First-principles data

[BLYP] Ti4V4CN7 (space group Amm2) (remark: doubtful): net magnetization = 0.10 μ_B/atom
[GGA-PBEsol] LaLuO₃ (space group P2₁/m, No. 11): me* = 1.32 m_e
[PBE+U] Cd₄MnO₅ (space group C2/m, No. 12): net magnetization = 0.50 μ_B/atom
[PET-MAD-S 1.6+D3(BJ) (machine-learned potential)] monoclinic ZrO₂, ε_biax = -4.5% in the (001) plane: strain energy Es = 58.67 meV atom⁻¹, average of the two in-plane principal stresses (tension taken as positive) = -18.23 GPa
[r²SCAN] Ag3Sb (space group Pmm2), -1% uniaxial strain along [001]: longest Ag bond length in the first coordination shell = 3.307 Å, mean lateral strain ε_lat = 0.410 %
[HSE06@PBE] Ga-jadeite (NaGaSi₂O₆), +2.25% strain along [100], no Poisson relaxation: calculated band gap = 5.73 eV
[r²SCAN] K₂WCl₆ (space group Fm-3m, No. 225): bulk modulus K = 18 GPa
[r²SCAN] Ag₂PbO₂ (space group C2/c, No. 15), ε_biax = -1.5% in the (001) plane: longest Ag bond length in the first coordination shell = 2.097 Å, relative change in the (001) interplanar spacing = 1.585 %
[rigid-ion Morse (force field)] cubic SrSnO3 (space group Pm-3m), -2% uniaxial strain along [111]: average volume per atom = 13.3 Å³ per atom; vs experiment: unstrained SrSnO3 (Pnma): volume = 13.13 Å³/atom (diffraction)
[vdW-DF-cx] PbHgTe₂ (space group R-3m, No. 166) (remark: without LO-TO splitting): ω_max(Γ) = 113 cm^-1
[GGA-PBE] fcc Sn: bulk modulus K = 48 GPa; vs experiment: Sn (β, I41/amd): bulk modulus = 58.2 GPa (293 K)
[GGA-PBE] B₂PN (space group P-4m2, No. 115) (remark: without LO-TO splitting): ω_max(Γ) = 895 cm^-1
[PBEsol+D3] Sb₂OS₂, 2D form, ΔL/L0 = +4.8% along the in-plane direction orthogonal to a shortest lattice vector, other dimensions clamped: electron affinity = 3.46 eV
[PET-OMat-S (machine-learned potential)] Ta₂WMo₂ (space group I4mm, No. 107), ε_biax = -0.75% in the (001) plane: strain energy Es = 2.438 meV atom⁻¹, average of the two in-plane principal stresses (tension taken as positive) = -3.156 GPa
[GGA-PBE] YbZnS₂ (space group R-3m, No. 166), at 2 GPa: me* = 0.32 m_e
[LDA] ordered Mg₀.₅Zn₀.₅SiO₃ (space group R3, No. 146) (remark: without LO-TO splitting): ω_max(Γ) = 790 cm^-1
[SevenNet-l3i5 (machine-learned potential)] ordered Mg₀.₅Zn₀.₅O (space group P3m1, No. 156), ε_biax = -3% in the (0001) plane: strain energy Es = 14.35 meV atom⁻¹, average of the two in-plane principal stresses (tension taken as positive) = -6.454 GPa
[GGA-PBE] BiAsSe2Te, sheet: ionization potential (IP) = 5.62 eV
[MACE-MPA-0 (machine-learned potential)] VTaSi2 (space group R-3m): second-order elastic constant C44 = 134.1 GPa, ν_VRH = 0.274, longitudinal wave velocity of the polycrystalline aggregate = 5.120 km s⁻¹, transverse elastic wave velocity in the polycrystal = 2.857 km s⁻¹, θD from elastic constants = 383.3 K
[PET-OMAD-S (machine-learned potential)] ordered Si₀.₃Ge₀.₇ (space group R3m, No. 160): lowest q = 0 optical phonon frequency ν_opt (minus sign if imaginary) = 45.96 cm^-1
[GGA-PBE] ordered In₀.₅Ga₀.₅Se₀.₂₅Te₀.₇₅ (space group Pmm2, No. 25): calculated band gap = 0.00 eV
[rev-vdW-DF2] Ge₂SnN₄ (space group R3m, No. 160): me* = 0.15 m_e
[GGA-PBE] NaTl-type LiCd: average volume per atom = 19.1 Å³ per atom
[PBE+D3(BJ)] 1T-HfS₂ (space group P-3m1, No. 164), +2% axial strain in the [1-100] direction: εs = 30.7; vs experiment: unstrained HfS2 (CdI2 type, P-3m1): static permittivity = 20.5 (in the basal plane, 298 K, infrared reflectance)
[MACE-MPA-0 (machine-learned potential)] CuIn₂Al₃O₈ (space group Cm, No. 8): G_VRH = 59.71 GPa, Young's modulus (Voigt–Reuss–Hill average) = 159.1 GPa, ν_VRH = 0.332, longitudinal wave velocity of the polycrystalline aggregate = 6.737 km s⁻¹, transverse elastic wave velocity in the polycrystal = 3.376 km s⁻¹, θD from elastic constants = 501.4 K
[GGA-PBE] BiRuFe₂O₆ (space group R3, No. 146), strained +5.4% in shear between [0001] and [1-100]: calculated band gap = 0.00 eV
[rev-vdW-DF2] ordered W₀.₅Mo₀.₅SSe (space group P3m1, No. 156): lowest q = 0 optical phonon frequency ν_opt (minus sign if imaginary) = 20.47 cm^-1
[PET-MAD-S 1.6 (machine-learned potential)] rock salt CsI, ε_biax = -1.5% in the (001) plane: lowest q = 0 optical phonon frequency ν_opt (minus sign if imaginary) = 60.05 cm^-1
[PET-OMat-S (machine-learned potential)] B2 NbRu (remark: without LO-TO splitting): ω_max(Γ) = 130 cm^-1
[GGA-PBEsol] BaPbZr₂O₆ (space group Pmm2, No. 25), (100)-plane biaxial strain: +3%, cell clamped out of plane (remark: doubtful): hole conductivity effective mass (directional harmonic mean) = 1.626 m_e
[HSE06@PBE] Sb2Te2S (space group R3m): calculated band gap = 0.58 eV
[PET-OMat-S (machine-learned potential)] ordered RuGe₀.₂₅Si₀.₇₅ (space group R3, No. 146): second-order elastic constant C44 = 74.35 GPa, ν_VRH = 0.308, longitudinal wave velocity of the polycrystalline aggregate = 5.889 km s⁻¹, transverse elastic wave velocity in the polycrystal = 3.104 km s⁻¹, θD from elastic constants = 432.8 K